MS2 run on CuAl3P2Se2 in P-4m2 finished: calculated E_gap = 1.13 eV
HSE06 run on Ga3Te4 in C2/m finished: calculated E_gap = 0.00 eV
r2SCAN run on RuCoPtPd in Pmmm, keeping the FeCoPtPd lattice finished: calculated E_gap = 0.00 eV
GW (G₀W₀@r2SCAN) run on RbNCO in R3m, on the lattice of KNCO finished: calculated E_gap = 7.60 eV
r2SCAN-L run on Pd3Ir in P63/mmc finished: calculated E_gap = 0.00 eV
HISS run on C2N2O6S2 in C2/c, at 4.5 GPa finished: calculated E_gap = 5.98 eV
TPSS run on Ti3Ru in Immm finished: calculated E_gap = 0.00 eV
revM06 run on MgAg2GeTe4 in I-42m finished: calculated E_gap = 2.22 eV
PBEsol run on Pt3In2 in P6_3/mmc, -3% strain along the [1-100] axis, no transverse cell relaxation finished: calculated E_gap = 0.00 eV; vs observed: unstrained Pt3In2 (P63/mmc): band gap = 0 eV (a metal, no gap)
WC run on BaPb3O4 in P-62c finished: calculated E_gap = 1.88 eV
PBEsol run on NiCoGe in I4mm finished: calculated E_gap = 0.00 eV
DD-RSH-CAM run on LaBiAl2O6 in P4/mmm finished: calculated E_gap = 4.94 eV